According to r2SCAN meta-GGA, RhBiSe (rhodium bismuth selenide) in P2₁3, cubic (at 3 GPa) has an average volume per atom of 20.7 Å³ per atom. According to PET-OMat-S (machine-learned potential), NpGe₃ (neptunium germanide) in P4/mmm, tetragonal has an average volume per atom of 18.7 Å³ per atom. At the SevenNet-l3i5+D3(BJ) (machine-learned potential) level, C₁₀H₁₀O₄S₂ in P1̄, triclinic (at 6 GPa) shows an average volume per atom of 7.7 Å³ per atom. Experiment gives C10H10O4S2 (P-1) at ambient pressure a volume of 10.29 Å³/atom (296 K, diffraction). According to MEAM (force field), intermetallic Fe₅CoNi₂ in I4/mmm, tetragonal (+1% biaxial strain in the (001) plane) has an average volume per atom of 11.6 Å³ per atom. According to r2SCAN+rVV10, MnFe₂Si₃ (manganese iron silicide) in Cmmm, orthorhombic has an average volume per atom of 13.1 Å³ per atom. According to EAM (force field), intermetallic Ta₅W₃ in R32, rhombohedral has an average volume per atom of 17.4 Å³ per atom. According to r2SCAN meta-GGA, intermetallic TaNb₂Cu₂Al₇ in Cm, monoclinic has an average volume per atom of 15.3 Å³ per atom. At the r2SCAN meta-GGA level, AlIn₄P₃Sb₂ in Imm2, orthorhombic (at 2 GPa) shows an average volume per atom of 27.2 Å³ per atom. At the r2SCAN meta-GGA level, LuWN₃ (lutetium tungsten nitride) in R3c, rhombohedral shows an average volume per atom of 12.1 Å³ per atom. According to DFT (PBEsol), blue gold (In₂Au) (+0.75% uniaxial strain along [111]) has an average volume per atom of 23.4 Å³ per atom. Experiment gives unstrained In2Au (Fm-3m) a volume of 22.91 Å³/atom (diffraction). According to HISS, NbGe2 in I4/mmm (-0.75% biaxial strain in the (001) plane) has an average volume per atom of 15.7 Å³ per atom. At the MACE-MPA-0 (machine-learned potential) level, ordered Hf₀.₂₅Zr₀.₇₅Zn₂ in P3m1, trigonal shows an average volume per atom of 16.7 Å³ per atom.